half-Heusler ScNiSb: theory against experiment

Lattice thermal conductivity at 300 K
- calculated, DFT-PBEsol: 15.19 W/(m K)
- calculated, PET-OMAD-S (machine-learned potential): 13.1 W/(m K)
- calculated, DFT-r2SCAN: 14 W/(m K)
- calculated, PET-OMat-S+D3(BJ) (machine-learned potential): 15.8 W/(m K)
- calculated, Boltzmann equation in r2SCAN: 14.38 W/(m K)
- calculated, PET-OMAD-S+D3(BJ) (machine-learned potential): 15.6 W/(m K)
- calculated, Boltzmann equation in the hybrid HSE06: 14.4 W/(m K)
- calculated, PET-OMat-S (machine-learned potential): 12.45 W/(m K)
- experiment: 8.1 W/(m K) (thermal conductivity, 295 K, measured total)

Band gap
- calculated, GW (G0W0@PBEsol): 0.62 eV
- calculated, DFT-PBE: 0.28 eV
- calculated, DFT-HSE06: 0.40 eV
- calculated, DFT (LDA): 0.28 eV
- calculated, PBE0: 1.02 eV
- calculated, G0W0 with spin-orbit coupling: 0.71 eV
- calculated, r2SCAN+rVV10: 0.35 eV
- calculated, DFT-PBEsol: 0.26 eV
- calculated, GW (G0W0@PBE): 0.66 eV
- calculated, HSE06 with spin-orbit coupling: 0.35 eV
- calculated, AM05: 0.34 eV
- calculated, mBJ: 0.27 eV
- calculated, revPBE: 0.31 eV
- calculated, DFT-r2SCAN: 0.36 eV
- experiment: 0.38 eV (Arrhenius fit of resistivity)

Lattice constant a
- calculated, DFT-PBEsol: 6.036 Å
- calculated, DFT-r2SCAN: 6.084 Å
- calculated, DFT (LDA): 5.981 Å
- calculated, DFT-PBE: 6.119 Å
- experiment: 6.07 Å (X-ray diffraction)